{"compound": "Na14Cd3Sb4O20", "space_group": "P1", "system": "(201) surface", "method": "r2SCAN", "specific surface energy [J/m^2]": 0.87}
{"compound": "rubidium potassium niobium telluride RbKNb2Te4", "space_group": "#164", "method": "r2SCAN+rVV10", "magnetization M [μB per atom]": 0.00}
{"compound": "lead bismuth telluride Pb8Bi9Te9", "space_group": "#44", "method": "r2SCAN+rVV10", "modulus of elasticity in shear [GPa]": 18, "Young's modulus of elasticity [GPa]": 47}
{"compound": "Cl2I2MgRb2", "space_group": "#139", "method": "r2SCAN+rVV10", "formation energy per atom [eV per atom]": -1.94}
{"compound": "delafossite CuLaO2", "system": "nitrogen substitutional on oxygen (NO)", "method": "r2SCAN, against HSE06's band edges", "depth of the donor charge transition level from the CBM [eV]": 2.93, "deepest defect level measured from the nearest band edge [eV]": 1.72, "acceptor ionization energy [eV]": 1.72, "defect capture barrier Eb (classical) [eV]": 1.05, "acceptor PL peak energy [eV]": 1.56}
{"compound": "intermetallic RePt2", "space_group": "#164", "method": "r2SCAN", "modulus of elasticity in shear [GPa]": 111, "Young's modulus of elasticity [GPa]": 298}
{"compound": "praseodymium rhodium telluride Pr3RhTe4", "space_group": "#145", "method": "r2SCAN+rVV10", "mean atomic volume [Å³/atom]": 28.6}
{"compound": "BeThN2", "space_group": "P21/m", "method": "r2SCAN, harmonic", "min. optical phonon freq. at Γ (DFT-r2SCAN, neg. if imag.) [cm-1]": -136, "r2SCAN maximum zone-center phonon frequency without the nonanalytic correction [cm-1]": 1028, "softest cell-doubling zone-boundary phonon in r2SCAN (imaginary frequencies given as negative) [cm-1]": -130, "frequency of the most unstable phonon mode from r2SCAN (negative, or 0 if all modes are stable) [cm-1]": -136, "maximum phonon energy ħω_max (r²SCAN) [cm-1]": 1085}
{"compound": "Al4As2La7RbSi4Te2", "space_group": "#166", "method": "r2SCAN+rVV10", "modulus of elasticity in shear [GPa]": 41, "Young's modulus of elasticity [GPa]": 101}
{"compound": "intermetallic CuInPb2", "space_group": "#68", "method": "r2SCAN", "magnetization M [μB per atom]": 0.00}
{"compound": "lutetium yttrium oxide Lu3YO6", "space_group": "#146", "method": "HSE06", "theoretical bandgap energy [eV]": 5.97}
{"compound": "magnesium indium oxide Mg9In2O12", "space_group": "#12", "method": "r2SCAN", "modulus of elasticity in shear [GPa]": 98, "Young's modulus of elasticity [GPa]": 245}
{"compound": "AsMgNTh", "space_group": "#129", "method": "r2SCAN", "formation energy per atom [eV per atom]": -1.49}
{"compound": "(0001) GaGeNi3Si4 surface", "space_group": "#156", "system": "spin-restricted", "method": "r2SCAN", "specific surface energy [J/m^2]": 0.94}
{"compound": "L10 CoNi", "space_group": "#123", "measured": "CoNi (alloy, Fm-3m): saturation moment per atom = 1.235 μB (magnetic induction); CoNi (Fm-3m): ordered moment = 1.8 μB (for Co, neutron diffraction)", "method": "r2SCAN", "maximum on-site magnetic moment [μ_B]": 2.00, "μ_0M_s [T]": 1.41, "absolute value of the spin polarization at EF [%]": 57, "min(E_non-FM) − EFM [meV per magnetic atom]": 121}
{"compound": "Ba2CrNi8O32Sr2V7", "space_group": "#1", "method": "r2SCAN+U", "crystal density [g/cm^3]": 4.89, "E_compound − E_competing phases [meV atom⁻¹]": 12}
{"compound": "MgPdTeO6", "space_group": "Pnc2", "method": "r2SCAN", "crystal density [g/cm^3]": 6.13, "E_compound − E_competing phases [meV atom⁻¹]": 38, "atomization energy per atom [eV per atom]": 4.10}
{"compound": "Na3LiW2Mo4Se8", "space_group": "P-1", "system": "(010) surface", "method": "r2SCAN", "ionization potential (IP) [eV]": 3.42}
{"compound": "(010) intermetallic Ti5Ga2 surface", "space_group": "#11", "method": "PBEsol", "work function Φ [eV]": 4.45}
{"compound": "zirconium molybdenum carbide Zr4MoC5", "space_group": "#166", "method": "r2SCAN", "crystal density [g/cm^3]": 6.96, "E_compound − E_competing phases [meV atom⁻¹]": 53, "atomization energy per atom [eV per atom]": 7.43, "density of states at the Fermi level [per eV per atom]": 0.24}
{"compound": "P2S2Zr3", "space_group": "#65", "method": "r2SCAN", "formation energy per atom [eV per atom]": -1.62}
{"compound": "lanthanum manganese oxide La2MnO4", "space_group": "#138", "system": "(112)-oriented surface", "method": "r2SCAN+U", "specific surface energy [J/m^2]": 0.78}
{"compound": "F16HgMoO16P8Tl6", "space_group": "#12", "method": "r2SCAN+rVV10", "modulus of elasticity in shear [GPa]": 5, "Young's modulus of elasticity [GPa]": 15}
{"compound": "Au2CMo2O2", "space_group": "#166", "method": "r2SCAN", "mean atomic volume [Å³/atom]": 12.9}